Simulation summary

With MACE-MPA-0 (machine-learned potential), we obtain for AlIr4Ti5 [#123] a min. optical phonon freq. at Γ (imag. as negative) of 50.02 cm^-1.
With r²SCAN, we obtain for Al3InPSb3 [#25] a min. optical phonon freq. at Γ (imag. as negative) of 44.65 cm^-1.
With PBEsol, we obtain for FeNaI4 [#82] (remark: not the ground state) an enthalpy of formation of -0.66 eV per atom.
With AM05, we obtain for NiAs-type BaO [#194] (remark: without LO-TO splitting) an ω_max(Γ) of 426 cm^-1. In the lab, BaO (Fm-3m) shows a highest zone-centre phonon of 146 cm⁻¹ (infrared TO mode).
Calculations on TaVPd10 [C2/m] (on the lattice of HfTaPd10) with HSE06 yield a calculated band gap of 0.00 eV.
With HSE06, we obtain for Zn4Mg3S5Se2 [#160] a calculated smallest direct gap of 2.953 eV.
Calculations on SnPb3SeTe3 [#123] ((001) in-plane biaxial strain of +1%) with GAM yield a strain energy per atom of 1.659 meV per atom and a mean in-plane stress σ∥ (positive = tensile) of 0.805 GPa.
Calculations on YCsS2 [#194] with DD-RSH-CAM yield a calculated smallest direct gap of 4.486 eV.